Simulation summary

| Compound | Space group | System | Method | Remark | Top optical phonon [cm-1] | experiment |
|---|---|---|---|---|---|---|
| ordered Sn$_{0.5}$Si$_{0.5}$WO$_4$ | Imm2 | - | MACE-MPA-0 (machine-learned potential) | without LO-TO splitting | 750 | - |
| CdInAlO4 | R3m | - | SevenNet-0+D3(BJ) (machine-learned potential) | without LO-TO splitting | 634 | - |
| β-PdCu | - | - | AM05 | without LO-TO splitting | 233 | - |
| C40 WSi$_2$ | - | (0001) biaxial strain, ε$_∥$ = -3.6%, ε$_⊥$ = 0 | PBE | without LO-TO splitting | 466 | WSi2 (I4/mmm): highest zone-centre phonon = 450 cm⁻¹ (film, Raman scattering) |
| ZrNbCN | P4/mmm | - | PBEsol | without LO-TO splitting | 607 | - |
| Al$_8$MoCr | C2/m | - | PET-OMat-S (machine-learned potential) | without LO-TO splitting | 367 | - |
| Cu$_2$GdLaO$_4$ | C2/m | - | SevenNet-0 (machine-learned potential) | without LO-TO splitting | 683 | - |
| anti-Ruddlesden-Popper Ca4Sb2O | I4/mmm | - | PBE | without LO-TO splitting | 324 | - |